Computed values

Task: estimate the WC result for EuGe2-type CaSi2 (remark: doubtful: it includes the strain energy of another functional's geometry).
Answer: ΔEf -0.41 eV per atom
As measured, CaSi2 (C12, R-3m) has a formation enthalpy of -151 kJ/mol (298 K).

Q: What does TPSS give for HgF2 in Fm-3m, No. 225?
A: The reciprocal of the direction-averaged inverse hole effective mass is 2.522 m₀.

Q: What does HSE06@PBE give for KZnAs in P6_3/mmc, No. 194?
A: The calculated Eg (direct) is 1.216 eV.

Q: What does MACE-MPA-0 (machine-learned potential) give for rutile RuO2?
A: The volume is 11.0 Å3/atom.
Experiment gives it a volume of 10.45 Å³/atom (diffraction).

Q: What does PBEsol give for LaYO3 in P-6m2?
A: The ΔEf is -3.33 eV per atom.

Q: What does GW (G₀W₀@PBE) give for FeSi-type RuSi in P2_13, No. 198 (remark: doubtful: the step to a band edge, which was taken from another method's bands, may not hold here)?
A: The calculated Eg (direct) is 0.424 eV.
Experiment gives it a band gap of 0.31 eV (activated resistivity).

Q: What does LDA give for rhombohedral perovskite LaAlO3?
A: The calculated Eg is 3.80 eV.
Experiment gives LaAlO3 (R-3c) a band gap of 5.6 eV (perovskite).

Q: What does optB88-vdW give for TaWMo2 in P2/m, No. 10?
A: The DOS within ~0.2 eV of EF is 0.425 states/eV per atom and the average band velocity magnitude at EF is 7.371 10⁵ m/s.

Task: estimate the PET-OMAD-S (machine-learned potential) result for Al3N2P in P3m1, No. 156.
Answer: ΔEf -0.90 eV per atom

Task: estimate the PET-OMat-S (machine-learned potential) result for lonsdaleite Ge.
Answer: volume 24.0 Å3/atom
In the lab, Ge (Fd-3m) shows a volume of 22.63 Å³/atom (298 K, diffraction).

Task: estimate the revPBE result for NbRe in Cmme, No. 67.
Answer: DOS within ~0.2 eV of EF 0.801 states/eV per atom and average band velocity magnitude at EF 5.193 10⁵ m/s

Task: estimate the LDA result for CuAu3 in Pm-3m.
Answer: incompressibility 192 GPa